When WGeAs (C2/m) is calculated with r2SCAN, the cell volume per atom is 16.9 Å³/atom.
When CaZrN₂ (R3̄m) is calculated with an optimally tuned hybrid (PBE-based), the tuned short-range exact-exchange admixture is 14.6 % and the spread of the Wannier function used for tuning is 1.99 Å².
We ran AMSET without the carriers' screening of phonons (r²SCAN's bands fitted to HSE06's, with spin-orbit coupling) on InSe₂ (P2₁/c) and found that its n-type carrier mobility at 600 K computed with AMSET is 82 cm2/V·s, its AMSET power factor at 600 K and optimal electron doping is 8.5 μW/(cm K²), its AMSET-predicted Seebeck coefficient α at 600 K for 10¹⁹ cm⁻³ electron doping is -227 μV/K, its maximum n-type thermoelectric figure of merit at 600 K for an assumed κL is 0.30, its AMSET electron mobility along the second-best axis at 600 K is 92 cm2/V·s and its electron POP scattering rate at 600 K (undoped crystal) is 81.1 per ps.
When Ca₃SbN (P6₃/mmc) is calculated with r²SCAN+rVV10, the cell volume per atom is 23.1 Å³/atom. Experiment gives Ca3SbN (Pm-3m) a volume of 22.87 Å³/atom (diffraction).
We ran r2SCAN on a (111) slab of Al₁₁Se₁₆ (P4̄m2) and found that its work function φ is 4.39 eV.
We ran r2SCAN on antiperovskite Mn3InN (Pm-3m) and found that its magnetic moment per atom is 0.70 μ_B/atom. Experimentally, Mn3InN (Pm-3m) has a saturation moment per atom of 0.618 μB (perovskite, ferromagnetic, per Mn atom).
We ran r2SCAN on 3R-calcium disilicide (R3̄m) and found that its phonon-limited electrical resistivity at 300 K in the lowest-resistivity direction is 31.87 μΩ-cm.
We ran phonons alone in r²SCAN, at 300 K on Ba3Ag3Zn (C2/m) and found that its electron λ_mfp (300 K, r2SCAN) is 5.0 nm.
When MgCr2O4 (Fd-3m) (temperature: 300) is calculated with HSE06, the proportion of heat-carrying phonon scattering due to 4-phonon interactions at 300 K (Peierls-Boltzmann equation, HSE06 hybrid functional) is 3.0 % and the phonon MFP at 50% of cumulative κL at 300 K from the HSE06 Boltzmann transport equation is 261.3 nm.
We ran r²SCAN+rVV10 on Sr₂Sc₂(B₂O₅)(BO₃)₂ (P1̄) and found that its theoretical band gap Eg is 5.04 eV.
We ran r2SCAN on a (211) slab of TaMnCo₄ (F4̄3m) and found that its E_surf is 2.74 J/m2.
We ran r2SCAN on Sr₂MgAl₇ (P4̄m2) and found that its phonon-limited resistivity at 300 K along the most conductive direction (r2SCAN, with any spin-orbit correction) is 12.04 μΩ-cm.
We ran r2SCAN on a (011̄2) slab of HfZr₂Co₉ (R3̄m) and found that its work function φ is 4.04 eV.
When Y₃GaO₆ (Cmc2₁) is calculated with r²SCAN+rVV10, the cell volume per atom is 13.2 Å³/atom.
We ran strained cells' stresses (r²SCAN) on SrCaSi (Pnma) and found that its longitudinal (P-wave) modulus fed into AMSET is 71 GPa.
When a (0001) slab of GaSiTe (R3̄m) is calculated with r²SCAN+rVV10, the E_vac − E_VBM is 5.30 eV.
When a (100) slab of Th₂Tl₃ (P4/m) is calculated with r2SCAN, the E_surf is 0.93 J/m2.
We ran phonons alone in r²SCAN, at 300 K on Sc₃GeS₂ (P3̄m1) (spin-orbit: if heavy) and found that its intrinsic (phonon-limited) resistivity ρ at 300 K is 35.98 μΩ-cm and its conduction-electron mean free path at 300 K calculated with r2SCAN plus any correction for spin-orbit interaction is 5.8 nm.
We ran r²SCAN's bands fitted to HSE06's (with spin-orbit coupling) on Ca₂AsBr (R3̄m) and found that its band gap used in the calculation (HSE06 with spin-orbit coupling) is 2.04 eV.
When LiSc₂Mg₈ (C2/m) is calculated with r2SCAN, the E_f is -0.01 eV atom⁻¹.
When kappa-Zr₉Mo₄O₃ is calculated with HSE06, the theoretical band gap Eg is 0.00 eV.
When a (221̄) slab of KScH₂As₂O₈ (C2/c) is calculated with r²SCAN+rVV10 (remark: perhaps lowered by a distortion), the E_surf is 0.58 J/m2.
When Ta4C3 (R3m) is calculated with linear response in r²SCAN, the electron-phonon coupling strength is 0.29.
When the (110) surface of Pu3Al (Pm-3m) is calculated with r2SCAN, the E_surf is 1.29 J/m2.